DFT results

Calculations on FeCoNiZnN (space group Pmmm) with r2SCAN (remark: doubtful: the cell and its end members may not have kept one structure) yield a ΔH_mix relative to Fe2NiZnN (P4/mmm) and Co2NiZnN (P4/mmm) of 7.703 meV atom⁻¹.
Calculations on CaLa2ZrO6 (space group R3) with r2SCAN yield a volume per atom of 15.0 Å³/atom.
Calculations on scandium vanadate (space group P2/c, monoclinic) with PBEsol (remark: without LO-TO splitting) yield a highest Γ-point phonon frequency of 847 cm-1. As measured, ScVO4 (I41/a) has a highest zone-centre phonon of 826.1 cm⁻¹ (powder, Raman).
Calculations on orthorhombic lanthanum tantalate (-1.5% (100) biaxial strain) with PET-MAD-S 1.6 (machine-learned potential) yield a volume per atom of 13.3 Å³/atom. Experimentally, unstrained LaTaO4 (Cmc21) has a volume of 13.72 Å³/atom (diffraction).
Calculations on Al3BP4 (space group Amm2, orthorhombic) with GFN1-xTB (tight binding) yield a volume per atom of 19.1 Å³/atom.
Calculations on RhVNb2 (space group P4/mmm, tetragonal) (+3% (001) biaxial strain) with LDA yield a calculated Eg of 0.00 eV.
Calculations on W4SeS3Te4 (space group Cm, monoclinic) with SOGGA (remark: doubtful: it includes the strain energy of another functional's geometry) yield a formation energy from the elements of -0.44 eV/atom.
With WC, we obtain for Ru2BaBP (space group I4mm, tetragonal) an electronic density of states near the Fermi level (within about 0.2 eV) of 0.234 states/eV per atom.
With PET-OMat-S (machine-learned potential), we obtain for Hf2Ti2CN3 (space group P4mm) a lowest zone-centre optic mode frequency (negative when imaginary) of 109.4 cm-1.
Calculations on Zn3Pb3Te4Se2 (space group P1, triclinic) with LDA (remark: doubtful: it includes the strain energy of another functional's geometry) yield a formation energy from the elements of -0.19 eV/atom.
With r2SCAN, we obtain for SrLaPt2Zn2 (space group P-3m1) a volume per atom of 23.1 Å³/atom.
With r2SCAN, we obtain for Zn3CdSe3Te (space group P3m1, trigonal) ([11-20] axis strained uniaxially by +0.75%) an elastic strain energy of 0.275 meV atom⁻¹ and an axial stress under uniaxial loading (tensile positive) of 0.458 GPa.
With HISS, we obtain for AgCuHgGeSe4 (space group I-4) a calculated smallest valence-to-conduction band gap at the same k-point of 0.939 eV and a harmonic average of the effective mass of holes over crystal directions of 0.233 m0.
Calculations on Hf2GePtS8 (space group C2/m) with r2SCAN yield a formation energy from the elements of -1.03 eV/atom.
Calculations on SnAg2BaS4 (space group I222, orthorhombic) ([010] axis strained uniaxially by -3.6%) with GW (G0W0 from HSE06) yield a calculated Eg of 1.71 eV. Experiment gives unstrained SnAg2BaS4 (I222) a band gap of 1.77 eV (powder, UV-Vis-NIR diffuse reflectance).
With HSE06, we obtain for MgBePN3 (space group Cm) a calculated Eg of 5.33 eV.
Calculations on Zn3BeSe4 (space group Pm, monoclinic) (+2.4% biaxial strain parallel to (010), zero out-of-plane strain) with r2SCAN yield a static relative permittivity of 9.5.
Calculations on MgRbP (space group P4/nmm, tetragonal) with PBEsol yield a harmonic average of the effective mass of holes over crystal directions of 0.705 m0, a Hill shear modulus of 19.61 GPa, a Hill-averaged Young's modulus of 47.75 GPa, a single-crystal elastic constant C11 of 72.73 GPa and a single-crystal elastic constant C12 of 9.10 GPa.
Calculations on Cr2Ta (space group Fd-3m, cubic) ([111] axis strained uniaxially by -2%) with PET-OMAD-S (machine-learned potential) yield a volume per atom of 13.4 Å³/atom. When unstrained Cr2Ta (P63/mmc) is measured, the volume is 14.11 Å³/atom (diffraction).
With r²SCAN+rVV10, we obtain for V2Mo3 (space group Fmmm) a volume per atom of 14.5 Å³/atom.
Calculations on GaCaBa (space group P-1, triclinic) with HSE06 yield a calculated Eg of 0.00 eV.
Calculations on barium metatantalate (space group P-31m, trigonal) with r2SCAN yield a volume per atom of 15.7 Å³/atom.
Calculations on zinc-blende BeS (space group F-43m) (+2% biaxial strain in the (111) plane) with r2SCAN yield a volume per atom of 14.9 Å³/atom.
Calculations on V3Ta2CN4 (space group P3m1, trigonal) with r2SCAN yield a phonon-induced electrical resistivity parallel to the basal plane at room temperature of 28.65 μΩ cm, a c-axis resistivity due to electron-phonon scattering at room temperature of 337.3 μΩ cm, a total EPC strength λ of 0.312 and a conduction-electron mean free path at room temperature of 5.296 nm.
With PBEsol, we obtain for Bi4Zn4CaSr (space group C2/m, monoclinic) a calculated Eg of 0.00 eV.
Calculations on TaIn3S4 (space group I-43m, cubic) with EV93 yield a direction-averaged optical dielectric constant of 7.417, a long-wavelength index of refraction (isotropic average) of 2.723 and a double refraction (ne − no) of 0.000.
With r2SCAN, we obtain for Sn2InMg9 (space group P4/mmm, tetragonal) (at the lattice parameters of Mg9InGa2) an electronic density of states near the Fermi level (within about 0.4 eV) of 0.345 states/eV per atom.
Calculations on CaNaP (space group F-43m, cubic) with optB86b-vdW yield a volume per atom of 25.4 Å³/atom.
With r²SCAN+rVV10, we obtain for Sn2Rh (space group Fm-3m, cubic) (-1% (001) biaxial strain) a volume per atom of 21.0 Å³/atom. Experimentally, unstrained Sn2Rh (I4/mcm) has a volume of 19.37 Å³/atom (diffraction).
Calculations on ZnCdMg4O6 (space group P-3m1, trigonal) with PBEsol yield an elastic Debye temperature θD of 640.2 K.
With SCAN+rVV10, we obtain for pyrophyllite dehydroxylate (Al2Si4O11) a calculated Eg of 4.78 eV.
With PBEsol, we obtain for GaAl3Mo4Zr4 (space group Amm2, orthorhombic) (+2.4% biaxial strain parallel to (001), zero out-of-plane strain) a calculated Eg of 0.00 eV.